DFT results

[PET-OMat-S (machine-learned potential)] Cu2CdSiS2Te2 (Fmm2): G_VRH = 22.23 GPa, Hill Young's modulus EH = 58.80 GPa, isotropic Poisson ratio (VRH) = 0.323, vL (polycrystal) = 4.077 km s⁻¹, polycrystalline transverse sound velocity = 2.086 km s⁻¹, elastic-constant Debye temperature TD = 241.7 K
[SG4] Nb3 O6 W1 (No. 1): density of states within about 0.4 eV of the Fermi energy = 0.620 states/eV per atom
[DFT-PBEsol] Nb1 S1 (No. 156), substitutional lutetium impurity at the niobium site (Lu_Nb), sublattice concentration 1/18: ΔE_sub = -1.4 eV
[DFT (LDA)] Al1 P1 Se3 (No. 12), neutral selenium vacancy (V_Se) (next to 2 Al and 1 P), 30-site supercell (remark: doubtful: the moment doesn't fit the electron count, so bands are partly filled on this k-mesh): theoretical widest DOS gap near the Fermi level EF = 0.509 eV, theoretical energy separation between the highest filled and lowest empty states = 0.000 eV
[MACE-MPA-0 (machine-learned potential)] SrAuSi (P-3m1), Ca substituting for Sr, 1 in 18: ΔE_sub = 0.0 eV
[PET-OMAD-S (machine-learned potential)] Pt2 S1 Se7 Sn2 (No. 1), neutral sulfur-on-tin antisite defect (S_Sn), 36-atom supercell, elemental reference states (remark: doubtful: it includes the strain energy of another functional's geometry): defect formation enthalpy ΔHf = 2.1 eV
[MS0] In5GaP6 (C2), (100) surface, 6.2 Å film: ionization potential = 5.4 eV
[hybrid DFT (HSE06)] Co1 Ga1 Mo1 (No. 107), neutral cobalt vacancy (V_Co), 27-site supercell (remark: doubtful): total spin magnetic moment of the cell = 12.19 μB
[hybrid DFT (HSE06)] Ge1 In1 Sb1 Te4 (No. 160), neutral antimony vacancy (V_Sb), 28-site supercell (remark: doubtful): total spin magnetic moment of the cell = 0.250 μB, largest on-site spin moment = 0.042 μB
[rVV10] 4Hb-TaS2 (No. 194), substitutional calcium impurity at the tantalum site (Ca_Ta) (site 1 of 2), sublattice concentration 1/12: density of states within about 0.4 eV of the Fermi energy = 0.486 states/eV per atom
[HSE12s] CaIr2B2, (010) film, about 9 Å thick, with Gd for the outermost Ca: density of states within about 0.2 eV of the Fermi energy = 0.261 states/eV per atom, electron spin polarization in an energy window around EF = 2.28 %, largest on-site spin moment = 7.095 μB
[DFT-PBEsol] Cd1 O4 Se1 (No. 31): formation energy = -0.9 eV atom⁻¹ [experiment: Cd1 O4 Se1 (phase not stated): formation enthalpy = -633 kJ/mol (single crystal, 298 K)]
[r2SCAN+rVV10] Co3Cu2 (R-3m), (10-11) surface, 6.4 Å film: net spin moment = 1.1 μB per atom
[DFT (r2SCAN)] MgLa3Zn4 (R-3m), (10-10) surface, 4.4 Å film (remark: doubtful): density of states within about 0.2 eV of the Fermi energy = 1.065 states/eV per atom
[DFT-PBEsol] Hg1 Te3 Zn2 (No. 8): theoretical widest DOS gap near the Fermi level EF = 0.433 eV, theoretical energy separation between the highest filled and lowest empty states = 0.433 eV
[DFT-PBEsol] NbMoCo4 (P-3m1), (10-10) surface, 8.1 Å film: specific surface energy = 3.0 J/m^2
[HSE12s] AuCu4 (I4/mmm): theoretical band-gap energy = 0.0 eV
[DFT (r2SCAN)] Ge2 N2 O1 (No. 8), substitutional tin impurity at the germanium site (Sn_Ge), sublattice concentration 1/12: ΔE_sub = 1.2 eV
[DFT-PBEsol] hexagonal SrNiO3 (No. 194): formation energy = -1.8 eV atom⁻¹
[r2SCAN+D3(BJ)] Bi2 Se2 Te1 (No. 8): theoretical density = 7.447 g/cm3, avg. NN distance rNN = 2.926 Å, unit-cell parameter a = 20.67 Å, lattice constant b = 4.208 Å, c lattice constant = 7.246 Å, conventional unit-cell parameter β = 95.32 deg [experiment: Bi2 Se2 Te1 (skippenite, R-3m): density = 7.94 g/cm³ (calculated from X-ray cell)]
[DFT (r2SCAN)] La2 O2 Sb1 (No. 139): theoretical band-gap energy = 0.0 eV [experiment: La2 O2 Sb1 (anti-ThCr2Si2 type tetragonal, I4/mmm): band gap = 0.17 eV (film, optical absorption)]
[hybrid DFT (HSE06)] Co3 Fe5 Ni1 Pt1(110) surface (No. 99), 5.8 Å slab: WF = 4.8 eV
[hybrid DFT (HSE06)] As1 Ca1 Zn1(010) surface (No. 12), 6.3 Å slab: specific surface energy = 0.7 J/m^2
[DFT (r2SCAN)] ScSeS (P21), (100) surface, 11.0 Å film (remark: doubtful: differences from other cells or methods may come from unequal k-meshes, smearings or other settings): specific surface energy = 0.6 J/m^2
[optB88-vdW] ordered RuGe0.5Sn0.5 (No. 123): density of states within about 0.2 eV of the Fermi energy = 0.268 states/eV per atom, average band velocity magnitude at EF = 5.682 10⁵ m/s
[SG4] La2Ag2SiSn (P3m1), (11-20) surface, 7.0 Å film: WF = 3.7 eV
[rMS-RPBEl] Al3 Ni2 Ru1 (No. 123) (remark: doubtful: it includes the strain energy of another functional's geometry): formation energy = -0.7 eV atom⁻¹
[DFT (LDA)] LaRhPdP2 (P4/nmm), (100) surface, 4.2 Å film: WF = 4.3 eV
[r2SCAN+SOC] Pt3Ag5 (P4/mmm), Mg substituting for Ag (site 2 of 3), 1 in 20 (remark: doubtful: it includes the strain energy of another functional's geometry): ΔE_sub = -1.3 eV
[DFT (LDA)] C8 Mo1 Nb2 Ta5 (No. 12), substitutional titanium impurity at the tantalum site (Ti_Ta) (site 1 of 4), sublattice concentration 1/10 (remark: doubtful: it includes the strain energy of another functional's geometry): ΔE_sub = -0.9 eV
[DFT-PBEsol] C1 Ge2 Si3(11-20) surface (No. 156), 7.3 Å slab: WF = 4.7 eV
[DFT-PBEsol] Ag1 Au1 Pt1 Zn1(110) surface (No. 99), 8.1 Å slab (remark: doubtful): density of states within about 0.2 eV of the Fermi energy = 0.380 states/eV per atom